DFT results

[r2SCAN] Ti₂AgZn in No. 139: volume = 16 Å³/atom
[r2SCAN] KCo₂AsTe in No. 107: volume = 22 Å³/atom
[r2SCAN+U] SrFe2O4 in P21/m: volume = 12 Å³/atom [expt.: SrFe2O4 (P21/c): volume 14.32 Å³/atom (diffraction)]
[r2SCAN] Hf₅Ga₄Pb in No. 63: volume = 20 Å³/atom